We ran the study of doping limits (r2SCAN+rVV10, against HSE06's band edges) on BiInSe3 [R3m] and found that its n-type doping limit below the conduction band minimum is 0.09 eV and its p-type doping limit above the VBM is -0.01 eV.
When filled skutterudite NdFe4P12 is calculated with r2SCAN+rVV10, the bulk modulus K is 169 GPa.
We ran hybrid DFT (HSE06) on rhombohedral In3VO6 [R-3] and found that its largest local moment is 1.57 μ_B, its magnetisation μ0M is 0.00 T and its ferromagnetic stabilization energy relative to the lowest competing magnetic order is -1 meV per magnetic atom.
When monoclinic Ta8N13 [Pm] (spin-restricted) is calculated with DFT (r2SCAN), the crystal density is 9.93 g/cc, the E_coh is 7.23 eV atom⁻¹ and the DOS(EF) is 0.075 per eV per atom.
We ran hybrid DFT (HSE06) on MgZr(SO4)3 [R-3] and found that its computed VBM–CBM gap is 6.09 eV.
When the (10-10) surface of Sc6As2S [P-62m] is calculated with DFT (r2SCAN), the ΔE_ads of undissociated NH3 at the r²SCAN level is -0.99 eV.
We ran DFT (r2SCAN) on orthorhombic HoCoSi(101) surface [Pnma] (spin-restricted) and found that its specific surface energy is 1.24 J m-2.
In the lab, NaGaO2 (Pna21) shows a volume of 13.12 Å³/atom (diffraction). When rhombohedral NaGaO2 [R-3m] is calculated with DFT (r2SCAN), the volume per atom is 10.2 Å^3/atom.